Calculated properties

* LuZrRu6B in F-43m: r2SCAN meta-GGA theoretical bandgap 0.00 eV
* aurous iodide in P42/ncm: HSE06 hybrid DFT theoretical bandgap 3.49 eV
* BaAu2O4 in Cmmm: HSE06 hybrid DFT theoretical bandgap 3.09 eV
* TaBS4 in I41/amd: r2SCAN meta-GGA theoretical bandgap 0.97 eV
* K4CdZnS4 in I222: DD-RSH-CAM with spin-orbit coupling theoretical bandgap 4.69 eV
* VMoAs2 in P63/mmc: r2SCAN meta-GGA theoretical bandgap 0.00 eV
* IrOsO4 in Pmmm: DFT (PBEsol) theoretical bandgap 0.00 eV
* PbAs2O6 in P-31m: HSE06 hybrid DFT theoretical bandgap 3.84 eV
* KFeBr3 in Pnma: HSE06 hybrid DFT theoretical bandgap 3.98 eV
* Cs2Cu2HfTe4 in C222: r²SCAN+rVV10 theoretical bandgap 1.52 eV
* KLu2PS2 in R-3m: HSE06 hybrid DFT theoretical bandgap 1.43 eV
* Tl2CuAu3Se3 in P2/c: r²SCAN+rVV10 theoretical bandgap 1.15 eV
* Na4Cu2Se3 in I4/mmm: HSE06 hybrid DFT theoretical bandgap 1.45 eV
* Sr2CaBr6 in Pnma: DD-r²SCANH with spin-orbit coupling theoretical bandgap 7.10 eV
* Li2InGaS4 in Pc: HSE06 hybrid DFT theoretical bandgap 3.69 eV
* B2 caesium iodide: DD-RSH-CAM with spin-orbit coupling theoretical bandgap 6.09 eV; vs experiment: band gap 6.4 eV (B2 (CsCl type), at zero pressure)
* Sn2Ge5Te2I10 in P-3m1: HSE06 hybrid DFT theoretical bandgap 0.70 eV
* LaI3 in P63/mmc: HSE06+D3 theoretical bandgap 2.40 eV; vs experiment: LaI3 (Cmcm): band gap 3.3 eV
* NaLiHgO2 in P4/nmm: r2SCAN meta-GGA theoretical bandgap 2.56 eV
* SrZnPF in P4/nmm: DD-r²SCANH with spin-orbit coupling theoretical bandgap 2.04 eV
* Li2MgTiO4 in P2/c: r2SCAN meta-GGA theoretical bandgap 3.76 eV
* phosphorus(V) sulfide in R-3: r²SCAN+D4 theoretical bandgap 2.81 eV
* PbLaO2Cl in Cmcm: G0W0 with spin-orbit coupling theoretical bandgap 4.48 eV
* magnesium indium selenide in I-42m: HSE06 hybrid DFT theoretical bandgap 1.99 eV
* MnCoIrGe in F-43m: r2SCAN meta-GGA theoretical bandgap 0.00 eV
* K3CuS2 in R-3c: HSEsol theoretical bandgap 3.30 eV
* La2Mg3Bi4 in P-3m1: r²SCAN+rVV10 theoretical bandgap 0.51 eV
* PbCl2-type barium chlorobromide: HSE06 hybrid DFT theoretical bandgap 5.97 eV
* Na2FeSiSe4 in I-4: HSE06 hybrid DFT theoretical bandgap 2.90 eV
* tetralithium silicate in P42/nmc: HSE06 hybrid DFT theoretical bandgap 7.15 eV
* Ra2SrAg3Sb3 in P6322: HSE06 hybrid DFT theoretical bandgap 0.65 eV
* strontium metaniobate in P63/mcm: HSE06 hybrid DFT theoretical bandgap 5.23 eV; vs experiment: SrNb2O6 (P21/c): band gap 4.18 eV (powder, UV-vis diffuse reflectance absorption edge)